compound & space group & system & measured & method & remark & result \\
\hline
TaWCr$_{2}$P$_{4}$ & Amm2 & 6 GPa & - & rSCAN & - & D(E) averaged from about 0.2 eV below to about 0.2 eV above E$_F$ 0.377 states/eV per atom \\
rhombohedral AlRuLa$_2$O$_6$ & R-3, #148 & - & - & PBE & - & D(E) averaged from about 0.2 eV below to about 0.2 eV above E$_F$ 0.472 states/eV per atom; spin polarization near E$_F$ -92.46 %; highest spin magnetic moment among all atomic sites 0.719 Bohr magnetons \\
Ti2CN & P4/mmm & - & - & PBEsol & - & D(E) averaged from about 0.2 eV below to about 0.2 eV above E$_F$ 0.309 states/eV per atom; Fermi velocity averaged over the Fermi surface 6.075 10⁵ m/s \\
hexagonal TaN & P6$_3$/mmc, #194 & - & - & r2SCAN & - & D(E) averaged from about 0.2 eV below to about 0.2 eV above E$_F$ 0.240 states/eV per atom; Fermi velocity averaged over the Fermi surface 5.007 10⁵ m/s \\
monoclinic SnNiAg$_2$ & Pm, #6 & - & - & PBE & - & D(E) averaged from about 0.2 eV below to about 0.2 eV above E$_F$ 0.434 states/eV per atom \\
rhombohedral NiNa$_2$O$_6$ & R-3, #148 & constrained to the Na$_2$PdO$_6$ lattice & - & PBE & - & D(E) averaged from about 0.2 eV below to about 0.2 eV above E$_F$ 0.653 states/eV per atom; spin polarization near E$_F$ -63.71 %; highest spin magnetic moment among all atomic sites 0.855 Bohr magnetons \\
cubic SnInPt & F-43m, #216 & - & - & r2SCAN & - & D(E) averaged from about 0.2 eV below to about 0.2 eV above E$_F$ 0.305 states/eV per atom; Fermi velocity averaged over the Fermi surface 10.99 10⁵ m/s \\
GaB2N2As & P3m1 & - & - & LDA & - & D(E) averaged from about 0.2 eV below to about 0.2 eV above E$_F$ 0.036 states/eV per atom \\
rhombohedral SnGe & R-3m, #166 & +3% (0001) biaxial strain, out-of-plane dimension fixed & - & PBEsol & - & D(E) averaged from about 0.2 eV below to about 0.2 eV above E$_F$ 0.202 states/eV per atom; Fermi velocity averaged over the Fermi surface 5.068 10⁵ m/s; E(ε) − E(0) 16.17 meV per atom; mean in-plane stress (negative in compression) 2.903 GPa \\
orthorhombic Ni$_2$CoMn & Pmmm, #47 & -2.4% (001) biaxial strain, out-of-plane dimension fixed & - & PBEsol & not the ground state & D(E) averaged from about 0.2 eV below to about 0.2 eV above E$_F$ 1.433 states/eV per atom; Fermi velocity averaged over the Fermi surface 1.826 10⁵ m/s; spin polarization near E$_F$ 6.07 %; highest spin magnetic moment among all atomic sites 2.169 Bohr magnetons; E(ε) − E(0) 20.52 meV per atom; mean in-plane stress (negative in compression) -12.60 GPa \\
tetragonal Mn$_3$S$_2$Se & I-4m2, #119 & (001) in-plane biaxial strain of -3.6% & - & LDA & not the ground state & D(E) averaged from about 0.2 eV below to about 0.2 eV above E$_F$ 0.261 states/eV per atom; spin polarization near E$_F$ -29.50 %; highest spin magnetic moment among all atomic sites 4.778 Bohr magnetons \\
hexagonal ScInAsI & P-6m2, #187 & - & - & rev-vdW-DF2 & - & D(E) averaged from about 0.2 eV below to about 0.2 eV above E$_F$ 0.439 states/eV per atom \\
hexagonal NiPd & P-6m2, #187 & +1.5% (10-10) biaxial strain, out-of-plane dimension fixed & - & PBE & - & D(E) averaged from about 0.2 eV below to about 0.2 eV above E$_F$ 2.094 states/eV per atom; Fermi velocity averaged over the Fermi surface 1.917 10⁵ m/s; spin polarization near E$_F$ -83.63 %; highest spin magnetic moment among all atomic sites 0.905 Bohr magnetons; E(ε) − E(0) 6.920 meV per atom; mean in-plane stress (negative in compression) 5.397 GPa \\
orthorhombic Ni$_2$CoFe$_3$ & Pmmm, #47 & - & - & PBEsol & - & D(E) averaged from about 0.2 eV below to about 0.2 eV above E$_F$ 0.899 states/eV per atom; spin polarization near E$_F$ -59.58 %; highest spin magnetic moment among all atomic sites 2.625 Bohr magnetons \\
tetragonal CoCu$_3$ & P4/mmm, #123 & - & - & LDA (VWN) & - & D(E) averaged from about 0.2 eV below to about 0.2 eV above E$_F$ 0.893 states/eV per atom; Fermi velocity averaged over the Fermi surface 2.988 10⁵ m/s; spin polarization near E$_F$ -61.99 %; highest spin magnetic moment among all atomic sites 1.406 Bohr magnetons \\
NiAs-type MoN & P63/mmc & - & - & LDA & doubtful: the k-mesh, or the interpolation on it, may be too coarse & D(E) averaged from about 0.2 eV below to about 0.2 eV above E$_F$ 0.464 states/eV per atom \\
tetragonal In$_5$Cu$_2$ & I4/mmm, #139 & at 8 GPa & - & PBE & - & D(E) averaged from about 0.2 eV below to about 0.2 eV above E$_F$ 0.389 states/eV per atom \\
orthorhombic TaW$_5$ & Cmmm, #65 & - & - & rev-vdW-DF2 & - & D(E) averaged from about 0.2 eV below to about 0.2 eV above E$_F$ 0.399 states/eV per atom \\
trigonal Ta$_6$CN$_2$ & P312, #149 & uniaxially strained by +2.4% along [0001], zero transverse strain & - & LAK & - & D(E) averaged from about 0.2 eV below to about 0.2 eV above E$_F$ 0.282 states/eV per atom \\
Cu3Au-type MnNi$_3$ & - & - & ordered moment 3.5 μB (for Mn, roughly) & MS2 & - & D(E) averaged from about 0.2 eV below to about 0.2 eV above E$_F$ 0.474 states/eV per atom; Fermi velocity averaged over the Fermi surface 4.552 10⁵ m/s; spin polarization near E$_F$ 13.66 %; highest spin magnetic moment among all atomic sites 3.455 Bohr magnetons \\
rhombohedral VHfO$_4$ & R-3m, #166 & - & - & WC & - & D(E) averaged from about 0.2 eV below to about 0.2 eV above E$_F$ 0.487 states/eV per atom; spin polarization near E$_F$ 100 %; highest spin magnetic moment among all atomic sites 0.986 Bohr magnetons \\
trigonal MgCu$_2$SiO$_4$ & P-3m1, #164 & - & - & LDA & doubtful & D(E) averaged from about 0.2 eV below to about 0.2 eV above E$_F$ 0.313 states/eV per atom \\
rhombohedral HgGeO3 & No. 155 & -1% biaxial strain in the (0001) plane & - & PBE+D3(BJ) & doubtful & D(E) averaged from about 0.2 eV below to about 0.2 eV above E$_F$ 0.033 states/eV per atom \\
PtIn2 & Fm-3m & -2% biaxial strain in the (001) plane & - & PBEsol & - & D(E) averaged from about 0.2 eV below to about 0.2 eV above E$_F$ 0.376 states/eV per atom; Fermi velocity averaged over the Fermi surface 11.31 10⁵ m/s; E(ε) − E(0) 6.800 meV per atom; mean in-plane stress (negative in compression) -2.537 GPa \\